formula, space group, case, experimental value, functional, calculated smallest direct gap [eV]
cubic perovskite barium titanium oxide, -, "biaxially strained by +3% in the (001) plane, cell otherwise fixed", "unstrained BaTiO3 (Pm-3m): band gap = 3.41 eV (thermal gap from high-temperature equilibrium conductivity (above 600 C), conductivity minimum vs PO2)", HSE03, 2.791
GaAl3O6, R3, -, "GaAl3O6 (alloy, R-3c): band gap = 7.88 eV (film, XPS energy-loss onset)", vdW-DF, 4.348